Calculated properties

Hf2Ni2Al in P4/mbm, +1.6% (001) biaxial strain, out-of-plane dimension fixed by PET-MAD-S 1.6 (machine-learned potential) → E(ε) − E(0) 7.602 meV per atom, average in-plane stress (tensile positive) 4.654 GPa
PbZnSe2 in P-6m2 by PBE+D3(BJ) → ΔH_f -0.34 eV atom⁻¹
β-Ge3N4, initialized in the P63 phase by GGA-PBE → lowest zone-center optical phonon frequency (negative if imaginary) 105.4 cm-1, direction-averaged optical dielectric constant 5.206, directionally averaged long-wavelength refractive index 2.282 [experiment: Ge3N4 (Fd-3m): refractive index = 2.4 (Brillouin scattering combined with laser ultrasonics)]
LaYAl2O6 in I-42m by HSE06@PBE → calculated minimum direct energy gap 5.461 eV
ScBN2 in P3m1 by r2SCAN meta-GGA → direction-averaged hole mass m_h (harmonic mean) 0.688 m_e
wurtzite GaSb in P6_3mc by GGA-PBE → ΔH_f -0.16 eV atom⁻¹ [experiment: GaSb (F-43m): formation enthalpy = -41.9 kJ/mol, or -0.217 eV per atom]
Ga2AlAs3 in P3m1, +2.4% equibiaxial strain in (0001) by GFN1-xTB (tight binding) → volume per atom 24.1 Å³ per atom
Ti2CN in R-3m, +1.6% uniaxial strain along [0001] by DFT-LDA → calculated energy band gap 0.00 eV